| Crystal | Space group | Case | Method | Result | experiment |
|---|---|---|---|---|---|
| KClO4 (perchlorate of potash) | I41/a | - | HSE06 | theoretical electronic band gap 7.52 eV | KClO4 (Pnma): band gap 6.0 eV (approximate value) |
| Na7Ni3O10 | C2/m | - | r²SCAN+U | net magnetic moment μ 0.05 μ_B/atom | - |
| K3P7S19 | P21 | - | r²SCAN+rVV10 | cell volume per atom 24.2 Å³ per atom | - |
| Pb2MoO5 | C2/m | - | r²SCAN+rVV10 | calculated density 7.27 g/cc; energy above the convex hull of competing phases 5 meV per atom; atomization energy per atom 5.12 eV per atom | density 7.1 g/cm³ (single crystal) |
| ReCs2OF4 | P4/mmm | - | PBE | theoretical Eg (direct) 0.70 eV | - |
| Ca4LaSbTe4 | Immm | - | HSE06, on PBEsol's cells | HSE06 band gap volume deformation potential 2.65 eV; pressure derivative of the HSE06 energy gap -62.2 meV per GPa | - |
| CdI2-type magnesium diiodide | - | - | r²SCAN+rVV10 | cell volume per atom 34.3 Å³ per atom | volume 34.18 Å³/atom (150 K, diffraction) |
| In2IBr | Amm2 | - | DD-RSH-CAM with spin-orbit coupling | theoretical electronic band gap 1.27 eV | - |
| Ca2MnFeO5 | Pnma | - | r²SCAN+U+rVV10 fit to orders, Monte Carlo | Néel point from a spin-model fit to magnetic orders 319 K | Néel temperature 407 K (brownmillerite) |
| OsHf6Sb2 | P-62m | - | r2SCAN | net magnetic moment μ 0.00 μ_B/atom | - |
| Ag2MnGeS4 | I-4 | - | r2SCAN | largest local moment 4.17 Bohr magnetons; μ_0M_s 0.00 T; FM stabilisation energy against the most favourable competing order -7 meV per magnetic atom | - |
| BeB2C2 | P63/mmc | without spin polarization | PBE | cell volume per atom 7.9 Å³ per atom | - |